Simulation summary

Task: estimate the HSE result for Ag2TiCrS4 in P2/m (remark: doubtful).
Answer: maximum spin magnetic moment on a single atom 2.960 Bohr magnetons

In the lab, unstrained CoKO2 (P4/nmm) shows a volume of 14.36 Å³/atom (diffraction).
Task: estimate the HSE result for CoKO2 in P4/nmm ((001) biaxial strain, ε = +1%) (remark: not the ground state).
Answer: average volume per atom 14.7 Å³ per atom